First-principles data

Sc4IrAu2Zn in R-3m, #166 by r²SCAN => formation energy per atom -0.83 eV/atom
C4Cl4S3 in P-1, #2 by rVV10 => Voigt–Reuss–Hill shear modulus 5.74 GPa, polycrystalline Young's modulus (Hill) 15.19 GPa, Hill-averaged Poisson ratio 0.324
C8H8OS2 in P-1, #2, under biaxial strain of +1.5% in the (001) plane, other dimensions fixed by r2SCAN+D3(BJ) => E_strain 0.286 meV per atom, direction-averaged in-plane stress σip (positive for tension) 0.319 GPa
IrCo3Ni in Imm2, #44 by GGA-PBEsol => length of lattice vector a 2.553 Å, cell parameter along the b axis 3.503 Å, unit cell dimension c 12.47 Å, mass density 12.73 g/cc, average nearest-neighbor distance 2.421 Å, d_min(Ni–first shell) 2.376 Å
FeIn2SnO6 in R-3, spins alternating (10-11) planes by r²SCAN => magnetic moment 0.00 μB/atom
CoPtNi2Si4 in Amm2, #38, ordered Amm2 structure with 50% unlike-atom pairs by r²SCAN => formation energy per atom -0.30 eV/atom
In2Se in Fmm2, #42, at a pressure of 4.5 GPa by GGA-PBEsol => calculated band-gap energy 0.00 eV
Fe4Si3Ge3 in C222, #21, under uniaxial strain of +1.5% in the [001] direction by HSE => calculated band-gap energy 0.79 eV
TiAgPtAl in I-4m2, #119 by GGA-PBEsol (remark: without LO-TO splitting) => highest-frequency Γ mode without LO–TO splitting 258 1/cm
CuGa2Te4 in I-42m, #121, initial structure Fmm2 by HSE => calculated band-gap energy 0.00 eV
TiSnPtS6 in P3m1, #156 by optPBE-vdW => calculated lowest direct bandgap 0.494 eV
Pb2CdSnTe4 in R3m, #160, at a pressure of 1 GPa by HSE => relative change in volume ΔV/V0 -2.041 %
La2Ni3MnSi4 in P-4m2, #115 by PET-OMat-S (machine-learned potential) => single-crystal elastic constant C44 84.11 GPa, Hill-averaged Poisson ratio 0.251, polycrystalline longitudinal sound velocity 5.288 km/s, polycrystalline shear wave velocity 3.051 km/s, Debye temperature (elastic) 396.5 K
CuNb2Sb3 in P-4m2, #115 by r²SCAN => calculated band-gap energy 0.00 eV
ScTi2FeO6 in R3, #146 by r²SCAN => magnetic moment 0.30 μB/atom
Rh3Co4Ni in Pm, #6, +6.75% shear, axes [100] and [010] by PBEsol+DMFT => highest long-lived on-site d-electron moment in the paramagnetic (PM) phase 0.944 μB, largest instantaneous d-shell magnetic moment 1.707 μB, quasi-particle mass in units of the bare band mass 2.093
Tl2AsBi in I-42d, +1.2% biaxial strain in the (110) plane by SG4 => electronic density of states near the Fermi level (within about 0.2 eV) 0.187 states/eV per atom
AgSbTe2 in Amm2, #38 by GGA-PBEsol => formation energy per atom -0.01 eV/atom; vs experimental value: AgSbTe2 (Fm-3m): formation enthalpy = -44.5 kJ/mol (298 K, EMF)
BiPb2TaO6 in I4/m, #87 by GGA-PBEsol => conduction-band effective mass 0.39 m0
LuTi3C3 in Cc, #9 by SevenNet-l3i5 (machine-learned potential) => Voigt–Reuss–Hill shear modulus 74.63 GPa, polycrystalline Young's modulus (Hill) 194.6 GPa, Hill-averaged Poisson ratio 0.304, polycrystalline longitudinal sound velocity 6.314 km/s, polycrystalline shear wave velocity 3.350 km/s, Debye temperature (elastic) 478.4 K
Mg2Zn2S3Te in Pmmm by GGA-PBEsol => formation energy per atom -0.84 eV/atom
Eu2Zn7Al in P-4m2, -1% uniaxial strain along [110] by GGA-PBEsol => average transverse strain 0.337 %
CdHg3S4 in R3m, #160 by HSE => calculated band-gap energy 0.71 eV
LaTaN2O in Fmmm, #69, under biaxial strain of +1.5% in the (001) plane by HSE => calculated lowest direct bandgap 1.550 eV, harmonic average of the effective mass of holes over crystal directions 1.780 m0, E_strain 7.363 meV per atom, direction-averaged in-plane stress σip (positive for tension) 6.152 GPa; vs experimental value: unstrained LaTaN2O (alloy, Imma): band gap = 2.0 eV (optical measurement)